## ferroelectric lithium metatantalate
Boltzmann equation in the hybrid HSE06 results
share of the lattice thermal conductivity that is tunnelling between modes at 300 K by the Boltzmann equation in HSE06: 7.24 %
ratio of the best direction's lattice thermal conductivity to the worst's at 300 K by the Boltzmann equation in HSE06: 1.37
lattice thermal conductivity in HSE06 at 300 K in the worst direction: 5.31 W/(m K)
mean width of the phonons, as a share of their frequency, at 300 K by the Boltzmann equation in HSE06: 3.09 %
mean lattice thermal conductivity at 300 K by the Boltzmann equation in HSE06: 5.97 W/(m K)
lab value: thermal conductivity 4.4 W/(m K) (trigonal)

## Lu-Hg-In compound LuHgIn (P6$_3$mc, #186)
PBEsol results
formation energy: -0.46 eV per atom

## Zn$_2$Si$_3$O$_8$ (P4$_3$32, #212)
r²SCAN results
shear modulus: 86 GPa
Young's modulus: 225 GPa

## chalcopyrite lithium gallium ditelluride
r2SCAN+rVV10 results
lattice thermal conductivity in its best direction at 300 K by the Boltzmann equation in r2SCAN: 7.20 W/(m K)

## β-magnesium molybdate (C2/m, #12)
HSE06 results
computed band gap: 5.17 eV
lab value: optical gap 4.97 eV (the energy at which the edge's Urbach tails converge, from 100 to 500 K, by optical absorption, on a single crystal)

## anhydrite (anhydrous calcium sulfate)
HISS results
computed band gap by HISS: 9.22 eV
computed excess of the least direct gap over the band gap by HISS: 0.52 eV

## LiBe2GaTe4 (I-42m)
r²SCAN results
formation energy: -0.57 eV per atom

## dirubidium tungstate (Rb$_2$WO$_4$) (C2/m, #12)
HSE06 results
electronic permittivity: 2.44
lowest optical vibration at Γ: 31 cm⁻¹
highest vibration at Γ, with the longitudinal shift: 958 cm⁻¹

## Y-Sc-Zn compound YScZn (P4/nmm, #129), wavelength: 633, thickness: 10
PBEsol, for the best-conducting or the mean polarisation results
remark: above a zero of ε1 at 0.35 eV that is too damped to count
energy of the lowest plasmon for the best-conducting or the mean polarisation: 12.42 eV

## Mn$_3$Co$_{20}$B$_6$ (manganese cobalt boride) (Fm$\bar{3}$m, #225), (111) facet
r²SCAN results
surface energy: 2.37 J/m²

## RbAg2Te2 (I4/mmm)
r2SCAN+rVV10 results
shear modulus: 12 GPa
Young's modulus: 31 GPa

## Y$_3$SiN$_2$ (P6$_3$/mmc, #194)
r²SCAN results
magnetic moment: 0.00 μB per atom

## tetraindium tritelluride (In$_4$Te$_3$) (Pnnm, #58)
HSE06 results
computed least direct gap: 0.48 eV
computed band gap with spin-orbit coupling: 0.44 eV
lab value: band gap 0.46 eV

## Cd3MnTe4 (Pmm2)
HSE06 results
computed least direct gap: 1.93 eV
computed band gap with spin-orbit coupling: 1.72 eV

## Ca6HfO8 (Fm-3m)
an optimally tuned hybrid with spin-orbit coupling results
computed band gap: 7.02 eV

## shandite-type Co$_3$In$_2$S$_2$
r²SCAN results
magnetic moment: 0.00 μB per atom

## RbCu$_3$Se$_2$ (rubidium copper selenide) (P$\bar{3}$m1, #164)
AMSET without the carriers' screening of phonons (r2SCAN's bands fitted to HSE06's, with spin-orbit coupling) results
mobility of electrons at 600 K by AMSET: 13 cm²/(V s)
peak power factor with electrons at 600 K by AMSET: 12.9 μW/(cm K²)
Seebeck coefficient with 10¹⁹ electrons per cm³ at 600 K by AMSET: -376 μV/K
peak figure of merit with electrons at 600 K for an assumed lattice: 0.35
mobility of electrons at 600 K by AMSET along the second-best axis: 17 cm²/(V s)
rate at which polar phonons scatter electrons in the pure crystal at 600 K: 232.7 per ps

## Ge(OH)Cl (C2/m, #12)
r2SCAN+rVV10 results
highest vibration at Γ, without the longitudinal shift: 3661 cm⁻¹

## η6-Cu$_5$Sn$_4$
r²SCAN results
magnetic moment: 0.00 μB per atom

## InTa$_3$O$_9$ (indium tantalum oxide) (P2$_1$/m, #11)
HSE06 results
computed band gap: 4.52 eV

## Sr-Ga-Sn compound Sr$_4$GaSn$_3$ (Pmm2, #25)
r2SCAN, from the Fermi surface results
mean plasma frequency: 2.09 eV

## SrGa$_2$N$_2$ (strontium gallium nitride) (R$\bar{3}$m, #166)
AMSET without the carriers' screening of phonons (r2SCAN's bands fitted to HSE06's, with spin-orbit coupling) results
share of polar phonons in the pure crystal's scattering of holes at 300 K: 98 %
ratio of the best axis's peak power factor with holes at 300 K by AMSET to the worst axis's at that doping: 6.4
peak power factor with holes at 300 K by AMSET along the best axis: 13.6 μW/(cm K²)
conductivity with 10¹⁹ holes per cm³ at 300 K by AMSET: 183 S/cm
mobility with 10¹⁹ holes per cm³ at 300 K by AMSET: 114 cm²/(V s)

## Ni3AlO6 (P21/m), gap: own, wavelength: 365, period: 100, width: 30, height: 150
Meep, on r2SCAN results
wire-grid extinction ratio at 365 nm: 16.7 dB
wire-grid transmittance at 365 nm: 67 %

## KTl3Se2 (C2/m)
HSE06 results
volume: 34.5 Å³ per atom